{"compound": "intermetallic WFe", "space_group": "Cmmm, no. 65", "system": "(001) in-plane biaxial strain of -3.6%", "method": "PBEsol", "maximum first-shell bond length around tungsten [Å]": 3.016, "lattice strain perpendicular to the (001) planes [%]": 3.156}
{"compound": "cobalt platinum nickel silicide (CoPt2NiSi4)", "space_group": "Pm, no. 6", "system": "(010) in-plane biaxial strain of -1%", "method": "r2SCAN", "maximum first-shell bond length around platinum [Å]": 2.905, "lattice strain perpendicular to the (010) planes [%]": 1.267}
{"compound": "SnGe3", "space_group": "P-4m2", "method": "LDA", "formation energy per atom [eV atom⁻¹]": 0.04}
{"compound": "SrPb3", "space_group": "Pm-3m", "system": "+3% biaxial strain in the (111) plane", "method": "r2SCAN", "remark": "doubtful", "average vF [10⁵ m/s]": 5.252}
{"compound": "nickel monoaluminide", "space_group": "P-6m2, no. 187", "method": "PBEsol", "crystal density [g/cm^3]": 5.837, "average nearest-neighbor distance ⟨dNN⟩ [Å]": 2.460, "a [Å]": 2.729, "unit-cell parameter c [Å]": 3.779, "average distance from the Al site to its 12 nearest neighbors [Å]": 2.595, "measured": "NiAl (Pm-3m): density 5.86 g/cm³"}
{"compound": "WMo3SeTe7", "space_group": "P3m1", "system": "-0.75% biaxial strain in the (0001) plane", "method": "rVV10", "hole effective mass (harmonic mean over directions) [m_e]": 1.438, "E_strained − E_unstrained [meV per atom]": 1.322, "average in-plane normal stress (+ tensile, − compressive) [GPa]": -1.107}
{"compound": "RhPt", "space_group": "R-3m", "system": "-1.5% biaxial strain in the (10-10) plane", "method": "SevenNet-l3i5 (machine-learned potential)", "E_strained − E_unstrained [meV per atom]": 7.870, "average in-plane normal stress (+ tensile, − compressive) [GPa]": -5.696}
{"compound": "strontium calcium tin oxide (SrCaSn2O6)", "space_group": "P4/mmm, no. 123", "method": "r2SCAN", "lowest zone-center optical phonon frequency (negative if imaginary) [cm-1]": -115.2}
{"compound": "2H-carborundum", "system": "(0001) in-plane biaxial strain of +1.5%", "method": "PBEsol", "calculated smallest direct gap [eV]": 3.644, "measured": "unstrained SiC (3C, F-43m): smallest direct gap 6.0 eV (298 K)"}
{"compound": "platinum dialuminide", "space_group": "P4/mmm, no. 123", "method": "PW91", "mean atomic volume [Å³/atom]": 17.9, "measured": "PtAl2 (Fm-3m): volume 17.20 Å³/atom (diffraction)"}
{"compound": "In3Ga4P2As5", "space_group": "R3m", "method": "r2SCAN", "calculated VBM–CBM gap [eV]": 0.42}
{"compound": "intermetallic TiMo3Ru4", "space_group": "Cmmm, no. 65", "method": "PET-OMat-S (machine-learned potential)", "lowest zone-center optical phonon frequency (negative if imaginary) [cm-1]": 92.12}
{"compound": "gallium scandium nitride (GaScN2)", "space_group": "P3m1, no. 156", "method": "PBEsol", "mean atomic volume [Å³/atom]": 10.3}
{"compound": "CaSe2", "space_group": "I4/mmm", "system": "+2% uniaxial strain along [001]", "method": "rVV10", "mean atomic volume [Å³/atom]": 27.4}
{"compound": "manganese metal", "space_group": "I4/mmm, no. 139", "system": "P = 6 GPa", "method": "PBEsol", "crystal density [g/cm^3]": 8.980, "average nearest-neighbor distance ⟨dNN⟩ [Å]": 2.431, "shortest Mn nearest-neighbor distance [Å]": 2.431, "measured": "Mn (α, body-centered cubic, I-43m) at ambient pressure: density 7.44 g/cm³"}
{"compound": "intermetallic InGa", "space_group": "Pm-3m, no. 221", "method": "MACE-MPA-0 (machine-learned potential)", "remark": "without LO-TO splitting", "top zone-centre optical mode [cm-1]": 100}